{"formula": "CdTl2Te4", "sg": "I-4", "xc": "HSE06", "computed smallest direct gap [eV]": 0.70}
{"formula": "ZnNi12O16H10F4", "sg": "C2/m", "xc": "r²SCAN+U", "computed smallest direct gap [eV]": 3.20}
{"formula": "ZnBeP4", "sg": "P41", "xc": "HSE06", "computed smallest direct gap [eV]": 2.17}
{"formula": "RuSbAs", "sg": "P212121", "xc": "r²SCAN", "computed smallest direct gap [eV]": 0.70}
{"formula": "Li2Ca5(CO3)6·2H2O", "sg": "Pc", "xc": "HSE06+D3", "computed smallest direct gap [eV]": 7.06, "D_calc [g cm⁻³]": 2.52, "decomposition energy ΔE_d (compound minus competing phases) [meV atom⁻¹]": 17}
{"formula": "Be2Y2SiO7", "sg": "P21", "xc": "r²SCAN", "computed smallest direct gap [eV]": 5.16}
{"formula": "GaZnMg2AgTe5", "sg": "C2221", "xc": "HSE06", "computed smallest direct gap [eV]": 2.14, "computed E_gap with SO coupling [eV]": 1.89}
{"formula": "Zn2O2H2", "sg": "Cmc21", "xc": "r²SCAN", "computed smallest direct gap [eV]": 2.72}
{"formula": "AgLi2KP2O7", "sg": "P21", "xc": "HSE06", "computed smallest direct gap [eV]": 5.13}
{"formula": "BeZnO2", "sg": "I-42d", "xc": "HSE06", "computed smallest direct gap [eV]": 4.62}
{"formula": "AlGa4N5", "sg": "Cmc21", "experiment": "Al0.2Ga0.8N (alloy, P63mc): band gap = 3.81 eV (film, photoluminescence peak); Al0.2Ga0.8N (alloy, wurtzite, P63mc): band gap = 3.88 eV (film, 295 K, optical transmission)", "xc": "HSE06", "computed smallest direct gap [eV]": 3.72, "computed E_gap with SO coupling [eV]": 3.71}
{"formula": "Bi2GeO5", "sg": "Cmc21", "experiment": "Bi2GeO5 (orthorhombic, Cmc21): optical gap = 3.35 eV (powder, nanostructure, from absorption edge near 370 nm, nanosheet microflowers, UV-vis diffuse reflectance)", "xc": "HSE06", "computed smallest direct gap [eV]": 3.87, "computed E_gap with SO coupling [eV]": 3.60, "D_calc [g cm⁻³]": 7.96, "decomposition energy ΔE_d (compound minus competing phases) [meV atom⁻¹]": 20}
{"formula": "WB2S4", "sg": "P-6m2", "xc": "HSE06+D3", "computed smallest direct gap [eV]": 2.88, "D_calc [g cm⁻³]": 5.39}
{"formula": "BiAlO3", "sg": "I4/m", "xc": "HSE06", "computed smallest direct gap [eV]": 3.44}
{"formula": "AgInTe2", "sg": "I-42d", "experiment": "smallest direct gap = 1.12 eV (300 K, absorption), band gap = 0.95 eV (photoconductivity), density = 6.12 g/cm³ (chalcopyrite, X-ray)", "xc": "HSE06+D3", "computed smallest direct gap [eV]": 1.12, "computed E_gap with SO coupling [eV]": 0.88, "D_calc [g cm⁻³]": 6.14, "decomposition energy ΔE_d (compound minus competing phases) [meV atom⁻¹]": -11}
{"formula": "SnMgAs2", "sg": "Pna21", "xc": "HSE06", "computed smallest direct gap [eV]": 1.38}
{"formula": "Ga11AgO12F12", "sg": "C2", "xc": "HSE06", "computed smallest direct gap [eV]": 2.58}
{"formula": "AuZnAgSiS4", "sg": "I-4", "xc": "HSE06", "computed smallest direct gap [eV]": 2.45}
{"formula": "MgBiSbO6", "sg": "P312", "xc": "HSE06", "computed smallest direct gap [eV]": 3.00, "D_calc [g cm⁻³]": 6.79}
{"formula": "rubidium orthoborate", "sg": "P21/c", "xc": "HSE06", "computed smallest direct gap [eV]": 4.18, "computed E_gap with SO coupling [eV]": 4.18}
{"formula": "Al2Cs3SbTe3", "sg": "C2", "xc": "HSE06+D3", "computed smallest direct gap [eV]": 2.14, "computed E_gap with SO coupling [eV]": 2.09, "D_calc [g cm⁻³]": 4.52, "decomposition energy ΔE_d (compound minus competing phases) [meV atom⁻¹]": 79}
{"formula": "HgCu2SiTe2Se2", "sg": "C2", "xc": "HSE06", "computed smallest direct gap [eV]": 0.84}
{"formula": "gallium(III) sulfide", "sg": "Imm2", "experiment": "Ga2S3 (α): density = 3.65 g/cm³; Ga2S3 (α, monoclinic, Cc): optical gap = 3.44 eV", "xc": "HSE06", "computed smallest direct gap [eV]": 2.69, "D_calc [g cm⁻³]": 3.51, "decomposition energy ΔE_d (compound minus competing phases) [meV atom⁻¹]": -23}
{"formula": "NaLiTiCl6", "sg": "R-3", "xc": "HSE06", "computed smallest direct gap [eV]": 3.75}
{"formula": "PtRbCs5Te2", "sg": "Pnma", "xc": "HSE06", "computed smallest direct gap [eV]": 2.72}
{"formula": "AlMgYSiO6", "sg": "Ibca", "xc": "HSE06", "computed smallest direct gap [eV]": 6.47, "computed E_gap with SO coupling [eV]": 6.47}
{"formula": "CaBiO(PO4)", "sg": "P21/c", "xc": "HSE06", "computed smallest direct gap [eV]": 5.39, "computed E_gap with SO coupling [eV]": 4.87}
{"formula": "Pb3ZrTi2O9", "sg": "Pmm2", "xc": "HSE06", "computed smallest direct gap [eV]": 3.63, "computed E_gap with SO coupling [eV]": 3.24}
{"formula": "AlCdSbTe", "sg": "R3m", "xc": "HSE06+D3", "computed smallest direct gap [eV]": 2.01, "computed E_gap with SO coupling [eV]": 1.75, "D_calc [g cm⁻³]": 5.30, "decomposition energy ΔE_d (compound minus competing phases) [meV atom⁻¹]": 17}
{"formula": "Tl2YSb4O12Cl", "sg": "R-3", "xc": "HSE06", "computed smallest direct gap [eV]": 2.70}
{"formula": "V3Pb4KO12", "sg": "P-3", "xc": "HSE06", "computed smallest direct gap [eV]": 4.23, "D_calc [g cm⁻³]": 5.97, "decomposition energy ΔE_d (compound minus competing phases) [meV atom⁻¹]": -23}
{"formula": "Th5N6H2", "sg": "R-3m", "xc": "HSE06", "computed smallest direct gap [eV]": 2.85, "computed E_gap with SO coupling [eV]": 2.55}